Computed values

antifluorite lithium selenide, neutral native Se interstitial, supercell size: 48 atoms
functional: r2SCAN
calculated largest Eg near the Fermi energy: 2.465 eV
calculated HOMO-LUMO energy gap ΔEHL: 2.465 eV

NbWO4 (P-421m), (100) surface, 7.4 Å film
functional: PBEsol
D(E) averaged from about 0.2 eV below to about 0.2 eV above EF: 0.157 states/eV per atom

YIn2N3 (Immm), (001) surface, 10.0 Å film
functional: PBE
work function φ: 4.88 eV

BrIO2Sb2 (P4mm), atomically thin sheet, thickness 1 layer
functional: PBE+D3(BJ)
reciprocal of the direction-averaged inverse hole effective mass: 0.409 m_0

scandium indium gallium oxide ScInGa2O6 (P-3m1), (10-10) surface plane, film thickness 5.7 Å
functional: PBE
electron affinity: 4.62 eV

rock-salt aluminum nitride, (001) surface plane, film thickness 8.1 Å
functional: r2SCAN
electron affinity: 1.12 eV
experimental value: AlN (wurtzite, P63mc): electron affinity 1.9 eV (298 K)

CrF3 (chromium(III) fluoride) (R-3c), (10-10) surface plane, film thickness 4.3 Å
functional: PBEsol
magnetization M: 0.75 μ_B/atom

theta-tantalum nitride
functional: rVV10
mean atomic volume: 11.2 Å³/atom
experimental value: volume 10.78 Å³/atom (diffraction)

chalcopyrite lithium aluminum telluride
functional: PET-OMat-S (machine-learned potential)
mean atomic volume: 30.7 Å³/atom

PdPb2 (I4/mcm)
functional: r2SCAN
remark: doubtful: it includes the strain energy of another functional's geometry
formation energy from the elements: -0.24 eV atom⁻¹

Ag3Al4 (I4/mmm), Cu substituting for Ag (next to 12 Ag), 1 in 15
functional: PBEsol
D(E) averaged from about 0.4 eV below to about 0.4 eV above EF: 0.304 states/eV per atom

CNNb2 (R-3m), (11-20) surface plane, film thickness 4.7 Å
functional: SevenNet-0 (machine-learned potential)
surface energy σ: 2.11 J m⁻²

SSe3W2 (C2/m)
functional: PBE+D3(BJ)
mean atomic volume: 19.3 Å³/atom

Ca4GeSi (P4/mmm)
functional: PBE0@PBE
calculated energy gap: 1.68 eV

AlGaInO6Sc (R3)
functional: vdW-DF-cx
formation energy from the elements: -2.64 eV atom⁻¹

B31 manganese phosphide, (001) surface plane, film thickness 5.8 Å
functional: MS2
work function φ: 5.13 eV

TaWMo3P5 (P3m1), Se substituting for P (site 5 of 5), 20% Se
functional: LDA
D(E) averaged from about 0.4 eV below to about 0.4 eV above EF: 0.493 states/eV per atom

FePt2Ni4 (R-3m), (11-20) surface, 5.3 Å film
functional: PBE
average nearest-neighbor distance: 2.450 Å
slab thickness d between the centres of the outermost atoms: 4.107 Å
minimum interatomic distance: 2.356 Å

CsMgCl3 (P63/mmc), (10-10) surface, 12.5 Å film
functional: LDA
calculated energy gap: 5.53 eV
experimental value: bulk CsMgCl3 (P63/mmc): band gap 8.5 eV

STe3Zn4 (P-43m), neutral Te on the Zn site, supercell size: 32 atoms
functional: PBEsol
average displacement of first-nearest-neighbor atoms away from the defect site: 0.278 Å
greatest distance moved by any host atom: 0.663 Å

hcp thallium
functional: PBE
D(E) averaged from about 0.2 eV below to about 0.2 eV above EF: 0.387 states/eV per atom
average electron speed at the Fermi level: 12.50 10⁵ m/s

Ti-Cu compound TiCu, (001)-cut slab, thickness: approx. 12 Å
functional: PW91
calculated energy gap: 0.00 eV

cadmium zinc oxide CdZn3O4 (P3m1), (11-20) surface plane, film thickness 4.9 Å
functional: LDA
E_vac − E_VBM: 6.29 eV

Hf-Zr compound HfZr (P-6m2)
functional: PET-OMat-S (machine-learned potential)
mean atomic volume: 22.9 Å³/atom

HfTa4C5 (tetratantalum hafnium pentacarbide) (Immm), neutral native C interstitial, vs. pure elements, 30 atoms/cell
functional: PBE
ΔEf: 4.81 eV

HfWN2 (P-6m2), O substituting for N, 1 in 18
functional: r2SCAN
substitution energy E_sub: -0.20 eV

PbFCl-type ClFSr, (100) surface plane, film thickness 8.3 Å
functional: PBE
surface energy σ: 0.40 J m⁻²

Zr2RuFeSe2 (R3m), (11-20) surface, 4.2 Å film
functional: PBE
remark: doubtful
average nearest-neighbor distance: 2.382 Å
slab thickness d between the centres of the outermost atoms: 2.183 Å
minimum interatomic distance: 2.284 Å

C5PbSi4 (R3m), neutral Si-site vacancy (site 2 of 4), vs. pure elements, 30 atoms/cell
functional: PBE+D3
remark: doubtful: it includes the strain energy of another functional's geometry
ΔEf: 0.63 eV

PdAu (R-3m), (11-20) surface, 5.6 Å film
functional: LDA
work function φ: 5.52 eV

MgCdZn2Se2S2 (Cm)
functional: LDA
remark: doubtful
ω_max(Γ) of the simulation cell: 329.9 cm-1

SnSi7Ge3C5 (Cm)
functional: LDA
transverse elastic wave velocity in the polycrystal: 4.257 km/s
Debye temperature from elastic wave velocities: 583.6 K